DFT results

## Ti3Al5 (Cmmm)
r²SCAN results
heat of formation: -0.43 eV per atom

## orthorhombic NiRhY$_{2}$ (Amm2, No. 38)
r²SCAN results
atomic volume: 20.6 A^3/atom

## rhombohedral OZr$_{3}$ (R$\bar{3}$c, No. 167), He$_\text{i}$ defect
r²SCAN results
binding energy of an extra helium atom to the host lattice: -2.46 eV
volume change on inserting one He atom: 5.6 Å³
change in total cell magnetisation on addition of one helium atom: 0.00 Bohr magnetons

## orthorhombic GaHf (Pbcm, No. 57), compare: structure
LDA results
volume in the local-density approximation: 17.36 A^3/atom
E$_{f}$ (LDA): -0.573 eV per atom
lab value: volume = 18.35 Å³/atom (diffraction)

## chalcopyrite zinc silicon phosphide
the study of doping limits (r2SCAN, against HSE06's band edges) results
E$_{C}$ − E$_{F}$ at the n-type doping limit: -0.07 eV
p-type pinning level E$_{pin}$ − E$_{VBM}$: -0.08 eV

## orthorhombic ordered Ba$_{0.5}$Ca$_{0.5}$Ag (Pmma, No. 51)
r²SCAN results
heat of formation: -0.26 eV per atom

## rhombohedral Nb$_{3}$S$_{6}$Tl$_{2}$ (R32, No. 155)
r²SCAN results
heat of formation: -1.15 eV per atom

## cubic AsBa$_{2}$HoO$_{6}$ (Fm$\bar{3}$m, No. 225)
r²SCAN results
lowest formation energy of an A$_{B}$ + B$_{A}$ antisite defect pair: 3.13 eV

## cubic InPd$_{2}$Zr (Fm$\bar{3}$m, No. 225), no spin
r²SCAN results
ρ$_{calc}$: 9.75 g/cm^3
E$_{coh}$: 4.82 eV per atom
DOS at E$_{F}$: 0.656 per eV per atom

## hexagonal CdN$_{3}$Ti$_{4}$ (P6$_{3}$/mmc, No. 194)
r²SCAN results
room-temperature resistivity: 47.6 uOhm cm

## tetragonal Bi$_{2}$FeO$_{6}$ (P4$_{2}$/mnm, No. 136)
r²SCAN results
atomic volume: 13.0 A^3/atom

## CsGeTaS5 (P-1)
r²SCAN results
atomic volume: 28.0 A^3/atom

## orthorhombic Ho$_{2}$InSe (Cmcm, No. 63)
r²SCAN results
lowest formation energy of an A$_{B}$ + B$_{A}$ antisite defect pair: 3.65 eV

## orthorhombic ordered Sr$_{0.5}$Ca$_{0.5}$Cd$_{2}$ (Imm2, No. 44)
r²SCAN results
incompressibility: 39 GPa

## CdSbO2F (P21/c)
HSEsol results
magnetic moment per atom: 0.00 μ_B/atom

## monoclinic O$_{9}$W$_{2}$Y$_{2}$ (P2$_{1}$/c, No. 14)
the study of doping limits (r2SCAN, against HSE06's band edges) results
E$_{C}$ − E$_{F}$ at the n-type doping limit: 0.60 eV
p-type pinning level E$_{pin}$ − E$_{VBM}$: 1.51 eV

## La3NbO7 (Cmcm)
HSE06 results
theoretical lowest direct bandgap: 4.47 eV
theoretical band gap in the presence of spin-orbit coupling: 4.34 eV
lab value: La3NbO7 (phase not stated): band gap = 3.9 eV (powder)

## monoclinic B$_{4}$Ba$_{7}$Se$_{13}$ (C2/c, No. 15)
r2SCAN+rVV10 results
shear modulus: 18 GPa
Young's modulus E: 46 GPa

## rhombohedral C$_{32}$MgNi$_{7}$O$_{32}$ (R3, No. 146)
r2SCAN+rVV10 results
remark: the magnetic order is undecided
magnetic moment per atom: 0.03 μ_B/atom

## orthorhombic InLa$_{3}$O$_{6}$ (Cmc2$_{1}$, No. 36)
HSE06 results
theoretical lowest direct bandgap: 4.42 eV
theoretical band gap in the presence of spin-orbit coupling: 4.24 eV

## rhombohedral Al$_{2}$CuLi$_{2}$(01$\bar{1}$8) surface (R$\bar{3}$m, No. 166)
r²SCAN results
electron work function: 3.62 eV

## rhombohedral Ge$_{2}$Li$_{4}$O$_{12}$Si$_{3}$ (R$\bar{3}$c, No. 167)
r²SCAN results
heat of formation: -2.44 eV per atom

## hexagonal Mg$_{12}$Pt$_{7}$Sr$_{2}$ (P$\bar{6}$, No. 174), compare: mixture
GGA-PBEsol results
V$_{PBEsol}$: 19.79 A^3/atom
E$_{f}$ (PBEsol): -0.666 eV per atom

## orthorhombic GeRh$_{5}$V$_{2}$ (Pbam, No. 55)
r²SCAN results
atomic volume: 13.6 A^3/atom

## tetragonal Sc$_{8}$Te (I4/mmm, No. 139)
r2SCAN+rVV10 results
shear modulus: 26 GPa
Young's modulus E: 68 GPa

## BaCu3S3 (Cmcm)
HSE06 results
ρ$_{calc}$: 5.09 g/cm^3
energy relative to competing phases: 59 meV per atom

## orthorhombic magnesium tetraboride (Pnma, No. 62)
r²SCAN results
ρ$_{calc}$: 2.53 g/cm^3
energy relative to competing phases: -7 meV per atom
E$_{coh}$: 5.47 eV per atom
lab value: density = 2.495 g/cm³ (pycnometry)

## Cu20O8(AsO4)7(PO4) (P1)
r2SCAN+U results
incompressibility: 92 GPa

## ScTaGe (I4/mmm), neutral Ta vacancy
r²SCAN results
change in net magnetic moment per vacancy: 0.00 Bohr magnetons

## rhombohedral Ac$_{3}$Rh$_{2}$(10$\bar{1}$1) surface (R$\bar{3}$, No. 148), slab: large
r²SCAN results
H adsorption energy (r2SCAN): -0.73 eV
S adsorption energy (r2SCAN): -3.351 eV
E$_{ads}$(H) − E$_{ads}$(S) (r2SCAN): 2.62 eV

## triclinic H$_{2}$NO$_{3}$Rb$_{3}$Si (P$\bar{1}$, No. 2)
r²SCAN results
atomic volume: 15.9 A^3/atom

## triclinic CaGe$_{2}$O$_{5}$
DD-r2SCANH with spin-orbit coupling results
excess of the smallest direct bandgap over the fundamental bandgap at the DD-r2SCANH level: 0.04 eV